When SrCaY4O8 (F-43m) is calculated with hybrid DFT (HSE06), the Hill-averaged Poisson ratio is 0.324, the polycrystalline longitudinal sound velocity is 6.364 km s⁻¹, the speed of sound (shear waves, polycrystal) is 3.246 km s⁻¹ and the Debye temperature from elastic constants is 428.1 K.
We ran DFT (PBEsol) on ScB3N4 (P-43m) and found that its Hill-averaged Poisson ratio is 0.382, its polycrystalline longitudinal sound velocity is 10.08 km s⁻¹, its speed of sound (shear waves, polycrystal) is 4.413 km s⁻¹ and its Debye temperature from elastic constants is 751.2 K.
We ran DFT (PBEsol) on TaZn2 (Fd-3m) and found that its Hill-averaged Poisson ratio is 0.246, its polycrystalline longitudinal sound velocity is 5.088 km s⁻¹, its speed of sound (shear waves, polycrystal) is 2.952 km s⁻¹ and its Debye temperature from elastic constants is 401.7 K.
We ran DFT (r2SCAN) on TaIr2 (Fd-3m) and found that its Hill-averaged Poisson ratio is 0.317, its polycrystalline longitudinal sound velocity is 5.036 km s⁻¹, its speed of sound (shear waves, polycrystal) is 2.607 km s⁻¹ and its Debye temperature from elastic constants is 345.2 K.
We ran DFT (r2SCAN) on spinel MgCo2O4 and found that its Hill-averaged Poisson ratio is 0.331, its polycrystalline longitudinal sound velocity is 7.968 km s⁻¹, its speed of sound (shear waves, polycrystal) is 4.001 km s⁻¹ and its Debye temperature from elastic constants is 632.1 K.
When pyrite IrS2 is calculated with DFT (PBEsol), the Hill-averaged Poisson ratio is 0.282, the polycrystalline longitudinal sound velocity is 5.823 km s⁻¹, the speed of sound (shear waves, polycrystal) is 3.207 km s⁻¹ and the Debye temperature from elastic constants is 429.6 K.
When unstrained LaS (Fm-3m) is measured, the Debye temperature is 276 K (calorimetric, low-temperature specific heat). We ran DFT (r2SCAN) on rock salt LaS (in the unit cell of ThS) and found that its Hill-averaged Poisson ratio is 0.324, its polycrystalline longitudinal sound velocity is 5.536 km s⁻¹, its speed of sound (shear waves, polycrystal) is 2.826 km s⁻¹ and its Debye temperature from elastic constants is 329.3 K.
When Lu2Zr2S7 (Fd-3m) (in the unit cell of La2Zr2S7) is calculated with DFT (r2SCAN), the Hill-averaged Poisson ratio is 0.326, the polycrystalline longitudinal sound velocity is 4.504 km s⁻¹, the speed of sound (shear waves, polycrystal) is 2.289 km s⁻¹ and the Debye temperature from elastic constants is 261.4 K.